With HSE06 hybrid DFT, we obtain for Co₂Ag₃Ni₃ (Amm2, No. 38) a magnetic moment of 0.79 μB/atom.
With r2SCAN meta-GGA, we obtain for V₃Se₂Te₄ (P-6m2, No. 187) a magnetic moment of 0.34 μB/atom.
With HSE12, we obtain for VPd₅As (P4/mmm, No. 123) (remark: doubtful: the cell isn't fully relaxed) a magnetic moment of 0.32 μB/atom.
Calculations on Mn₃Ni (P-4m2, No. 115) with DFT (PBEsol) yield a magnetic moment of 0.00 μB/atom.
With AK13, we obtain for C₃₂H₂₂CuN₈O₄S₄ (P1, No. 1) (4 GPa) a magnetic moment of 0.01 μB/atom.
With DFT (PBEsol), we obtain for FeCuSi (Cmcm, No. 63) (8 GPa) a magnetic moment of 0.00 μB/atom.
Calculations on Co₂NiPd (P4/nmm, No. 129) with DFT-LDA yield a magnetic moment of 1.06 μB/atom.
With WC, we obtain for FeCo₃ (P-6m2, No. 187) a magnetic moment of 1.70 μB/atom.
With OFR2, we obtain for CrFe₃Se₄ (P-43m, No. 215) (remark: doubtful) a magnetic moment of 1.00 μB/atom.
Calculations on ordered Hf₀.₅Ti₀.₅TaO₄ (P2/m, No. 10) (7.5 GPa) with AM05 yield a magnetic moment of 0.11 μB/atom.
Calculations on Fe₂Pt₃Pd₇ (C2/m, No. 12) (under +5.4% shear between [010] and [100]) with HSE12s yield a magnetic moment of 0.93 μB/atom.
With DFT (PBEsol), we obtain for Heusler MnNi₂Sb (Fm-3m, No. 225) (-1% axial strain in the [001] direction) a magnetic moment of 0.98 μB/atom. As measured, unstrained MnNi2Sb (Fm-3m) has a saturation moment per atom of 0.8175 μB (low-temperature magnetization).
Calculations on RbV₂S₂O (P4/mmm, No. 123) with r2SCAN+D3(BJ)-ATM yield a magnetic moment of 0.00 μB/atom.
With optB88-vdW, we obtain for Mo4Rh8Co3Ni (Cm) a magnetic moment of 0.13 μB/atom.
Calculations on MnPd₂PtNi₄ (P4/mmm, No. 123) with DFT-LDA yield a magnetic moment of 0.70 μB/atom.
Calculations on NdS3 (Cmcm) with HSE06+D3(BJ) yield a magnetic moment of 0.67 μB/atom.